Crystal & Space group & Case & Theory & Volume [Å³/atom] & measured \\
\hline
cubic silicon diselenide (SiSe$_{2}$) & Pa$\bar{3}$, cubic & - & DFT (r2SCAN) & 19.5 & SiSe2 (Ibam): volume 28.28 Å³/atom (diffraction) \\
monoclinic W$_{2}$Mo$_{5}$CrN$_{8}$ & Pm, monoclinic & -3% uniaxial strain along [010] & DFT (PBEsol) & 9.5 & - \\